First-principles data

Ti<sub>2</sub>MoGe<sub>2</sub>Si<sub>4</sub> in C222 was studied in HSEsol, where its calculated electronic band gap equals 0.00 eV.

hexagonal GeSb4Te7 in P-3m1 (+0.75% uniaxial strain along [11-20]) was studied in B1WC (remark: doubtful), where its calculated electronic band gap equals 0.74 eV. Measurements on GeSb4Te7 (amorphous) find an optical gap of 0.5 eV (film, optical transmission).

strontium zinc oxysulfide in P6<sub>3</sub>mc (on the lattice of BaZnOS) was studied in HSE, where its calculated electronic band gap equals 3.30 eV.

Within HISS, SrFeCoSi<sub>2</sub> in I-4m2 (+2.25% biaxial strain in the (001) plane) is found to have a calculated electronic band gap of 0.00 eV.

Ta3Cr2 in R-3m was studied in HSE, where its calculated electronic band gap equals 0.00 eV.

SrMgRh<sub>2</sub>N<sub>2</sub> in P4/mmm was studied in GGA-PBEsol, where its calculated electronic band gap equals 0.00 eV.

AgCu<sub>2</sub>Ti in I-4m2 was studied in OFR2, where its calculated electronic band gap equals 0.00 eV.

SrP3 in C2/m was studied in GGA-PBEsol, where its calculated electronic band gap equals 0.30 eV.

Within rev-vdW-DF2, Y<sub>3</sub>Zn<sub>2</sub>Si in P4/mmm (on the lattice of Y3Zn2Ga) is found to have a calculated electronic band gap of 0.00 eV.

Within sX-LDA, ordered Sc<sub>0.5</sub>In<sub>0.25</sub>Al<sub>0.25</sub>N in Cmmm is found to have a calculated electronic band gap of 1.87 eV.

Within revPBE0, MgZnSe2 in Pna21 is found to have a calculated electronic band gap of 3.72 eV.

Within CAM-B3LYP, AgBiF<sub>4</sub> in I4<sub>1</sub>/amd (+0.8% biaxial strain in the (001) plane) is found to have a calculated electronic band gap of 8.07 eV.

Within r2SCAN+SOC, Y<sub>3</sub>Au<sub>2</sub>Ga in P4/mmm (+1.5% uniaxial strain along [100]) is found to have a calculated electronic band gap of 0.00 eV.

Within HISS+SOC, K2GeCl6 in I4/m (+3% shear strain between [100] and [001]) is found to have a calculated electronic band gap of 3.94 eV.

Within GGA-PBEsol, orthorhombic ruthenium diboride (+2.25% shear strain between [001] and [100]) is found to have a calculated electronic band gap of 0.00 eV. In experiments on unstrained RuB2 (orthorhombic layered, puckered boron honeycomb, Pmmn), the band gap is 0 eV (metallic, no gap).

Be<sub>3</sub>HgTe<sub>4</sub> in P-43m (+3% biaxial strain in the (110) plane) was studied in LDA, where its calculated electronic band gap equals 0.76 eV.